Calculated properties

Task: estimate the r2SCAN result for layered hexagonal phase of Ga₀.₇₅Sc₀.₂₅N with an indium cation fraction of 12.5%, constrained to stay flat (stress-free, Ga₃₀Sc₁₂In₆N₄₈ SQS supercell, one configuration) (remark: not checked against measurements).
Answer: a 3.466 angstrom and lattice constant c 4.655 angstrom

Q: What does PBEsol give for perovskite-phase NdAlO₃ (relaxed to zero stress, Pnma symmetry, referred to the pseudocubic cell with a ≤ b ≤ c) (remark: functionals give different space groups)?
A: The lattice constant a is 3.741 angstrom, the b is 3.753 angstrom, the lattice parameter c is 3.753 angstrom and the Vf.u. is 52.70 Å³.

Q: What does r2SCAN give for layered hexagonal (held flat) AlN with Sc on 41.7% of the cation sites, with the dopants confined to every second basal plane (stress-free, Al28Sc20N48 cell)?
A: The a is 3.485 angstrom and the lattice constant c is 4.314 angstrom.

Q: What does PBEsol give for a rutile TiO₂ supercell (8 formula units) with 1 Hf substituting for Ti (stress-free, space group C2/m, the ideal rutile cell's axes a ≤ b) (remark: not checked against measurements)?
A: The lattice constant a is 4.631 angstrom, the b is 4.631 angstrom, the lattice parameter c is 2.977 angstrom, the Vf.u. is 31.92 Å³ and the maximum deviation of the cell angles from 90° is 0.7 deg.

Task: estimate the r2SCAN+rVV10 result for the 180° domain wall on the (213̄0) plane in wurtzite Al₀.₆₃₀Sc₀.₃₇₀N (IDB* model, kink interval 2½ cells, step mechanism: kink motion, random configurations: 1, sites: 216).
Answer: single-domain lattice parameter a 3.280 angstrom and unit-cell edge c of a single domain 4.997 angstrom

Q: What does r2SCAN give for polar orthorhombic (Pca21) ZrO2 with Ca on 3.12% of the cation sites and Mo on 3.12% of the cation sites (stress-free, one quasi-random Zr30CaMoO64 cell) (remark: not checked against measurements)?
A: The a is 5.296 angstrom, the lattice parameter b is 5.076 angstrom and the lattice constant c is 5.104 angstrom.

Q: What does PBEsol give for perovskite-phase BaSnO₃ (C2/c phase, (111) film, biaxial strain of -2%, a ≤ b ≤ c in pseudocubic notation) (remark: not checked against measurements; its symmetry isn't settled)?
A: The lattice constant a is 4.084 angstrom, the b is 4.084 angstrom, the lattice parameter c is 4.094 angstrom, the Vf.u. is 68.24 Å³, the mean interoctahedral B–X–B bond angle is 172.9 deg and the maximum deviation of the cell angles from 90° is 1.4 deg.

Task: estimate the r2SCAN result for a random wurtzite Al0.5In0.5N alloy.
Answer: a 3.319 angstrom, lattice constant c 5.358 Å, ⟨r_Al-N⟩, mean bond length 1.922 angstrom and ⟨r_In-N⟩, mean bond length 2.143 angstrom

Q: What does PBEsol give for GaN (wurtzite), Zn content 25% and W content 8.33% of cation sites (stress-free, Ga₃₂Zn₁₂W₄N₄₈ SQS supercell, one configuration) (remark: not checked against measurements)?
A: The a is 3.223 angstrom and the lattice constant c is 5.231 angstrom.

Q: What does LDA give for AlN (wurtzite), Ca content 16.7% and Hf content 16.7% of cation sites ((0001) film, εxx = εyy = -2%, single SQS cell (Al₃₂Ca₈Hf₈N₄₈)) (remark: not checked against measurements)?
A: The a is 3.212 angstrom and the lattice constant c is 5.195 angstrom.

Task: estimate the r2SCAN result for Sc-doped layered hexagonal ZnO with charge-compensating cation vacancies (Sc on 4.17%, vacancies on 2.08% of cation sites), layers held flat (stress-free, Zn₄₅Sc₂O₄₈ SQS supercell, one configuration).
Answer: a 3.429 angstrom and lattice constant c 4.468 angstrom

Task: estimate the LDA result for wurtzite AlN with Si on 2.08% of the cation sites and C on 2.08% of the anion sites (stress-free, one quasi-random Al47SiCN47 cell) (remark: not checked against measurements).
Answer: a 3.088 angstrom and lattice constant c 4.945 angstrom

Task: estimate the LDA result for polar orthorhombic (Pca21) Hf₀.₅Zr₀.₅O₂ with Ca on 3.12% of the cation sites and compensating vacancies on 1.56% of the O sites (stress-free, Zr₁₆Hf₁₅CaO₆₃ SQS supercell, one configuration) (remark: not checked against measurements).
Answer: a 5.199 angstrom, lattice parameter b 5.001 angstrom and lattice constant c 5.035 angstrom

Q: What does r2SCAN+rVV10 give for TiO₂:Y,W (rutile, 2 Y_Ti + 1 W_Ti in 8 f.u.) (lowest-energy config. found, stress = 0, s.g. Imm2, ideal-rutile axes a ≤ b) (remark: not checked against measurements)?
A: The lattice constant a is 4.753 angstrom, the b is 4.753 angstrom, the lattice parameter c is 3.162 angstrom, the Vf.u. is 35.60 Å³ and the maximum deviation of the cell angles from 90° is 4.4 deg.

Q: What does r2SCAN give for Li₂PdIn in #216?
A: The lattice constant a is 6.3569 angstrom.

Task: estimate the PBEsol result for Yb-doped rocksalt AlN with 8.33% of the cation sites substituted (stress-free, Al₄₄Yb₄N₄₈ SQS supercell, one configuration) (remark: not checked against measurements).
Answer: a 4.127 angstrom

Q: What does r2SCAN give for a random zinc-blende ZnSe0.75S0.25 alloy?
A: The a is 5.596 angstrom, the ⟨r_Se-Zn⟩, mean bond length is 2.448 angstrom and the ⟨r_S-Zn⟩, mean bond length is 2.354 angstrom.

Q: What does LDA give for polar orthorhombic (Pca21) ZrO₂ with Ca on 3.12% of the cation sites and compensating vacancies on 1.56% of the O sites ((111) film, εxx = εyy = 0%, single SQS cell (Zr₃₁CaO₆₃)) (remark: not checked against measurements)?
A: The a is 5.214 angstrom, the lattice parameter b is 5.023 angstrom and the lattice constant c is 5.050 angstrom.

Task: estimate the LDA result for rock salt Al0.67Sc0.33N with Ga on 8.33% of the cation sites (stress-free, one quasi-random Al28Sc16Ga4N48 cell).
Answer: a 4.189 angstrom

Q: What does r2SCAN+rVV10 give for layered hexagonal (held flat) Al0.75Sc0.25N with Ga on 16.7% of the cation sites (clamped to the wurtzite phase's (0001) plane at -2% biaxial strain, one quasi-random Al28Sc12Ga8N48 cell) (remark: not checked against measurements)?
A: The a is 3.163 angstrom and the lattice constant c is 4.692 angstrom.

Task: estimate the HSE06 result for wurtzite Al₀.₆₇Sc₀.₃₃N with Ti on 8.33% of the cation sites and C on 8.33% of the anion sites (stress-free, Al₂₈Sc₁₆Ti₄C₄N₄₄ SQS supercell, one configuration) (remark: not checked against measurements).
Answer: a 3.307 angstrom and lattice constant c 4.939 angstrom

Q: What does PBEsol give for polar orthorhombic (Pca21) HfO2 with In on 6.25% of the cation sites and compensating vacancies on 1.56% of the O sites ((111) film at 0% biaxial strain, one quasi-random Hf30In2O63 cell) (remark: not checked against measurements)?
A: The a is 5.238 angstrom, the lattice parameter b is 5.028 angstrom and the lattice constant c is 5.058 angstrom.

Q: What does LDA give for perovskite-phase LaAlO₃ ((001)-oriented film under -3% biaxial strain, space group I4/mcm, pseudocubic setting with a ≤ b) (remark: not checked against measurements)?
A: The lattice constant a is 3.636 angstrom, the b is 3.636 angstrom, the lattice parameter c is 3.852 angstrom, the Vf.u. is 50.93 Å³ and the mean interoctahedral B–X–B bond angle is 169.9 deg.

Q: What does LDA give for RP Ca₃Hf₂O₇ ((001) film at -2% biaxial strain, space group Cmc21, the ideal Ruddlesden-Popper cell's axes a ≤ b) (remark: not checked against measurements)?
A: The lattice constant a is 3.886 angstrom, the b is 3.886 angstrom, the lattice parameter c is 19.840 angstrom, the Vf.u. is 149.83 Å³ and the mean interoctahedral B–X–B bond angle is 144.8 deg.

Q: What does LDA give for Zr-doped wurtzite AlN with Zr on 6.25% of cation sites and charge-compensating vacancies on 2.08% of cation sites ((0001) film, εxx = εyy = -1%, single SQS cell (Al₄₄Zr₃N₄₈)) (remark: not checked against measurements)?
A: The a is 3.102 angstrom and the lattice constant c is 4.956 angstrom.

Q: What does r2SCAN give for orthorhombic Pca2₁ Hf₀.₅Zr₀.₅O₂ ((011) film, εxx = εyy = -2%, single SQS cell (Hf₁₆Zr₁₆O₆₄)) (remark: not checked against measurements)?
A: The a is 5.161 angstrom, the lattice parameter b is 5.056 angstrom and the lattice constant c is 5.068 angstrom.

Task: estimate the PBEsol result for wurtzite GaN with Sc on 16.7% of the cation sites ((0001) film at -2% biaxial strain, one quasi-random Ga40Sc8N48 cell) (remark: not checked against measurements).
Answer: a 3.173 angstrom and lattice constant c 5.280 angstrom

As measured, Sc3RhC4 (Immm) has a = 3.368, b = 4.476, c = 12.26 Å (diffraction, on the paper's own axes).
Task: estimate the r2SCAN result for Sc₃RhC₄ in #71 (axes labelled in order of increasing length, a to c) (remark: the lattice has imaginary phonons at 295 K in one or more functionals).
Answer: lattice constant a 3.397 angstrom, b 4.469 angstrom and lattice parameter c 12.211 angstrom

Task: estimate the r2SCAN+rVV10 result for ZB Al₀.₆₇Sc₀.₃₃N:Be (Be on 6.25% of cation sites, compensating V_N on 2.08% of N sites) (stress-free, Al₂₉Sc₁₆Be₃N₄₇ SQS supercell, one configuration) (remark: not checked against measurements).
Answer: a 4.508 angstrom

Task: estimate the PBEsol result for La,Y-codoped polar orthorhombic (Pca2_1) ZrO₂ with La on 3.12% and Y on 3.12% of the cation sites and compensating vacancies on 1.56% of the O sites (stress-free, Zr₃₀LaYO₆₃ SQS supercell, one configuration) (remark: not checked against measurements).
Answer: a 5.272 angstrom, lattice parameter b 5.066 angstrom and lattice constant c 5.103 angstrom

Q: What does r2SCAN+rVV10 give for polar orthorhombic (Pca21) ZrO2 with Y on 12.5% of the cation sites and compensating vacancies on 3.12% of the O sites ((001) film at +2% biaxial strain, one quasi-random Zr28Y4O62 cell) (remark: not checked against measurements; a more distorted form of the stress-free polar phase is lower)?
A: The a is 5.388 angstrom, the lattice parameter b is 5.203 angstrom and the lattice constant c is 5.089 angstrom.

Q: What does r2SCAN give for wurtzite GaN with La on 33.3% of the cation sites ((0001) film at +1% biaxial strain, one quasi-random Ga32La16N48 cell) (remark: not checked against measurements)?
A: The a is 3.479 angstrom and the lattice constant c is 5.480 angstrom.